DFT results

Within PBE+U, ZnCu12Eu [Fm-3c, No. 226] is found to have an a-axis length of 11.71 Å.

Within PBEsol, B2NP [P3m1] (-0.5% uniaxial strain along [1-100]) is found to have an a-axis length of 2.866 Å, a lattice parameter c of 4.855 Å, a D_calc of 3.193 g/cc, an average distance from each atom to its closest neighbor of 1.685 Å, a minimum distance from P to its nearest neighbors of 1.841 Å and a distance from phosphorus to the furthest atom in its first coordination sphere of 1.974 Å.

Zr2HfO6 [P-3m1, No. 164] was studied in LDA, where its a-axis length equals 3.548 Å, its lattice parameter c equals 8.691 Å, its D_calc equals 8.009 g/cc and its average distance from each atom to its closest neighbor equals 2.165 Å.

In the lab, NiP2 (C2/c) shows a = 6.374, b = 5.616, c = 5.629 Å (single crystal, 100 K, single-crystal X-ray diffraction, on the paper's own axes) and a density of 4.576 g/cm³ (x-ray). Within r2SCAN, monoclinic NiP2 [C2/c, No. 15] is found to have an a-axis length of 6.461 Å, a lattice parameter b of 5.568 Å, a lattice parameter c of 5.591 Å, a D_calc of 4.562 g/cc, an average distance from each atom to its closest neighbor of 2.193 Å and a lattice angle β of the conventional cell of 119.2 deg.

Within PBE, a sheet of Bi2Te2S is found to have an a-axis length of 4.303 Å, an average distance from each atom to its closest neighbor of 2.994 Å and a thickness between the outermost atoms of 7.312 Å.

Measurements on unstrained BiFeO3 (R3c) find a density of 8.4 g/cm³. BiFeO3 [P4mm] (+1.5% biaxial strain in the (001) plane) was studied in rev-vdW-DF2, where its a-axis length equals 3.770 Å, its lattice parameter c equals 4.652 Å, its D_calc equals 7.854 g/cc, its average distance from each atom to its closest neighbor equals 2.000 Å, its minimum distance from O to its nearest neighbors equals 1.848 Å and its distance from oxygen to the furthest atom in its first coordination sphere equals 1.983 Å.

As measured, RhTe2 (P-3m1) has a = 3.92 Å (CdI2 type, high-temperature phase) and a density of 8.26 g/cm³ (X-ray density). 1T-RhTe2 was studied in PBEsol, where its a-axis length equals 3.908 Å, its lattice parameter c equals 5.299 Å, its D_calc equals 8.486 g/cc, its average distance from each atom to its closest neighbor equals 2.635 Å, its minimum distance from Rh to its nearest neighbors equals 2.635 Å and its distance from rhodium to the furthest atom in its first coordination sphere equals 2.635 Å.

Within r2SCAN, Zn3HgCdS5 [R3m, No. 160] (under biaxial strain of +1.6% in the (0001) plane) is found to have an a-axis length of 3.995 Å, a lattice parameter c of 48.50 Å, a D_calc of 4.975 g/cc, an average distance from each atom to its closest neighbor of 2.394 Å, a minimum distance from Cd to its nearest neighbors of 2.509 Å and a distance from cadmium to the furthest atom in its first coordination sphere of 2.525 Å.